## olivine-type Mg2SiSe4, compare: mixture
DFT (LDA) results
LDA equilibrium volume: 22.33 Å³/atom
LDA-calculated formation enthalpy ΔHf at 0 K: -0.930 eV per atom

## rhombohedral Hf2ZrC2 (#166), compare: mixture
DFT (LDA) results
LDA equilibrium volume: 14.47 Å³/atom
LDA-calculated formation enthalpy ΔHf at 0 K: -0.815 eV per atom

## rock-salt HfN, compare: structure
DFT (LDA) results
LDA equilibrium volume: 11.15 Å³/atom
LDA-calculated formation enthalpy ΔHf at 0 K: -2.106 eV per atom
expt.: volume = 11.53 Å³/atom (diffraction), formation enthalpy = -88.2 kcal/mol (B1, 298 K)

## trigonal HfZr2C3 (#164), compare: mixture
DFT (LDA) results
LDA equilibrium volume: 12.31 Å³/atom
LDA-calculated formation enthalpy ΔHf at 0 K: -0.957 eV per atom

## hexagonal LaRh3B2 (#191), compare: mixture
DFT (LDA) results
LDA equilibrium volume: 13.07 Å³/atom
LDA-calculated formation enthalpy ΔHf at 0 K: -0.694 eV per atom
expt.: volume = 13.63 Å³/atom (diffraction)

## tetragonal Ga2GeSe (#122), compare: mixture
DFT (LDA) results
LDA equilibrium volume: 22.84 Å³/atom
LDA-calculated formation enthalpy ΔHf at 0 K: -0.265 eV per atom

## monoclinic ZrTi5N6 (#12), compare: mixture
DFT (LDA) results
LDA equilibrium volume: 9.53 Å³/atom
LDA-calculated formation enthalpy ΔHf at 0 K: -2.108 eV per atom

## trigonal Mg3PtAg2 (#164), compare: mixture
DFT (LDA) results
LDA equilibrium volume: 16.16 Å³/atom
LDA-calculated formation enthalpy ΔHf at 0 K: -0.477 eV per atom

## Sb(SH)S (Pnma), compare: mixture
DFT (LDA) results
LDA equilibrium volume: 18.83 Å³/atom
LDA-calculated formation enthalpy ΔHf at 0 K: -0.297 eV per atom

## monoclinic LiCa2Si2 (#12), compare: mixture
DFT (LDA) results
LDA equilibrium volume: 20.87 Å³/atom
LDA-calculated formation enthalpy ΔHf at 0 K: -0.500 eV per atom

## hexagonal Ti2SiN (#194), compare: mixture
DFT (LDA) results
LDA equilibrium volume: 11.75 Å³/atom
LDA-calculated formation enthalpy ΔHf at 0 K: -1.486 eV per atom